DFT results

| formula | symmetry | system | functional | remark | result | lab value |
|---|---|---|---|---|---|---|
| cubic W3Te | Pm-3n, #223 | - | SevenNet-l3i5 (machine-learned potential) | without LO-TO splitting | ω_max(Γ) 217 cm⁻¹ | - |
| orthorhombic V3MoSi2Ge2 | Pmm2, #25 | - | DFT-PBEsol | - | density of electronic states g(E) within roughly 0.2 eV on either side of the Fermi level 0.675 states/eV per atom; Hill shear modulus 49.93 GPa; Young's modulus (Voigt–Reuss–Hill average) 137.2 GPa; Poisson's ratio (Hill) 0.374; aggregate compressional wave velocity VP 6.060 km/s; vt (polycrystal) 2.720 km/s | - |
| wurtzite GaAs | - | under biaxial strain of +3% in the (11-20) plane, other dimensions fixed | Tersoff (force field) | without LO-TO splitting | ω_max(Γ) 324 cm⁻¹ | GaAs (P63mc): highest zone-centre phonon 267 cm⁻¹ (nanostructure, Raman scattering at room temperature) |
| orthorhombic W3Zn2CdIn6 | Fmmm, #69 | fixed W3Zn2CdAl6 cell | DFT-PBEsol | - | min. optical phonon freq. at Γ (imag. as negative) 66.17 cm⁻¹ | - |
| orthorhombic Hg5SeTe4 | Imm2, #44 | - | LAK | doubtful: it includes the strain energy of another functional's geometry | heat of formation -0.02 eV/atom | - |
| orthorhombic Mg7CdO8 | Cmmm, #65 | - | DFT (r2SCAN) | - | min. optical phonon freq. at Γ (imag. as negative) 153.7 cm⁻¹; κl,avg (300 K) 12.63 W m⁻¹ K⁻¹; κl,avg (300 K, no isotope scattering) 13.00 W m⁻¹ K⁻¹ | - |
| orthorhombic Sn2GeSi7 | Imm2, #44 | - | hybrid DFT (HSE06) | - | calculated band gap 0.67 eV | - |
| TiO2-II | Pbcn | - | hybrid DFT (HSE06) | - | calculated band gap 4.24 eV | TiO2 (Pbcn): band gap 3.18 eV (powder, nanostructure, valence-loss EELS and UV-VIS diffuse reflectance) |
| monoclinic Ag2Cu3Al2 | C2/m, #12 | - | r2SCAN+rVV10 | - | density of electronic states g(E) within roughly 0.4 eV on either side of the Fermi level 0.243 states/eV per atom | - |
| La2Y2TeSe3At4 | Cm | - | optB86b-vdW | doubtful: it includes the strain energy of another functional's geometry | enthalpy of mixing ΔH_mix from the Cm end members La4TeSe3At4 and Y4TeSe3At4 9.942 meV atom⁻¹ | - |
| orthorhombic CsCuS | Cmcm, #63 | +1.2% uniaxial strain parallel to [010] | DFT (r2SCAN) | without LO-TO splitting | ω_max(Γ) 420 cm⁻¹ | - |
| La2InSi2 | Immm | - | DFT-PBEsol | - | intrinsic resistivity at 300 K 44.9 μΩ cm | - |
| HfTaInAl | P4mm | - | hybrid DFT (HSE06) | without LO-TO splitting | ω_max(Γ) 324 cm⁻¹ | - |
| NiSiGe | F-43m | - | RPA@r2SCAN | - | heat of formation -0.13 eV/atom | - |
| triclinic Be2Al2Si2P5N | P1, #1 | -2.4% uniaxial strain parallel to [100] | WC | - | calculated band gap 0.68 eV | - |
| cubic Sc3InO | Pm-3m, #221 | - | PET-OMat-S (machine-learned potential) | - | compression modulus 96 GPa | - |
| orthorhombic V6AlGe | Amm2, #38 | - | DFT-PBEsol | without LO-TO splitting | ω_max(Γ) 413 cm⁻¹ | - |
| orthorhombic Ti2NbCuAl4 | Pmmm, #47 | - | SevenNet-0 (machine-learned potential) | - | min. optical phonon freq. at Γ (imag. as negative) 81.37 cm⁻¹ | - |
| Ag2S3Mo3O16 | C2 | - | DFT (r2SCAN) | - | heat of formation -1.42 eV/atom | - |
| rhombohedral Ba2BiNbO6 | R-3, #148 | +2% isotropic strain within the (0001) plane | DFT-PBEsol | - | calculated band gap 2.08 eV | Ba2BiNbO6 (double perovskite, R-3): band gap 2.8 eV (film, 300 K, UV-vis-NIR absorption) |
| tetragonal AuAg3 | I4/mmm, #139 | -3% isotropic strain within the (001) plane | DFT (r2SCAN) | - | cell length a 3.986 Å; lattice parameter c 8.575 Å; density ρ 12.69 g cm⁻³; mean nearest-neighbor separation 2.818 Å; min. Ag–1NN distance 2.818 Å; maximum first-shell Ag–neighbour separation r_max 2.927 Å | - |
| trigonal VHfS3Se | P3m1, #156 | - | HSE06+D3(BJ) | - | maximum spin magnetic moment on a single atom 1.626 μB | - |
| hexagonal TiCu2 | P6/mmm, #191 | - | PET-OMAD-S (machine-learned potential) | - | heat of formation -0.13 eV/atom | - |
| monoclinic CsRbK2Br4 | P2/m, #10 | - | DFT (r2SCAN) | - | hole effective mass (harmonic mean over directions) 1.651 m_0 | - |